| Formula | Space group | Case | Functional | Calculated band gap [eV] | lab value |
|---|---|---|---|---|---|
| Y$_{2}$Sr$_{2}$O$_{5}$ | #123 | using the Sr$_{2}$Sc$_{2}$O$_{5}$ cell parameters | DFT (PBEsol) | 2.54 | - |
| InCs$_{2}$Br$_{5}$ | #123 | - | r2SCAN meta-GGA | 2.31 | - |
| C$_{6}$F$_{15}$P | #148 | - | DFT-LDA | 4.87 | - |
| Kr | #225 | at p = 3 GPa | rVV10 | 7.05 | Kr (solid, Fm-3m) at ambient pressure: band gap = 11.7 eV (20 K, optical absorption) |
| L10 RhTi | - | shear strain of +4.5% between the [100] and [001] directions | HSE12s | 0.00 | unstrained RhTi (phase not stated): band gap = 0 eV (a metal, no gap) |
| Sr$_{3}$SiO | #62 | (001) in-plane biaxial strain of +1.2% | DFT (PBEsol) | 0.30 | unstrained Sr3SiO (Pnma): band gap = 0.84 eV (powder, diffuse reflectance) |
| MoCdF$_{6}$ | #148 | (0001) in-plane biaxial strain of +1.6% | r2SCAN+rVV10 | 0.56 | - |
| AlZn$_{4}$Cu$_{5}$ | #123 | - | HSE06 hybrid DFT | 0.00 | - |
| Pd$_{2}$GeSe$_{6}$ | #12 | - | HSE06+D3(BJ) | 0.00 | - |
| Sr6In2O | Fm-3m | +1% uniaxial strain along [111], other dimensions held | HSE06 hybrid DFT | 0.00 | - |
| Bi$_{2}$Ca$_{2}$Sr$_{2}$Se | #139 | at p = 2 GPa | ωB97X | 4.53 | - |
| ZrNiPdSi2 | I-4m2 | - | r2SCAN+rVV10 | 0.00 | - |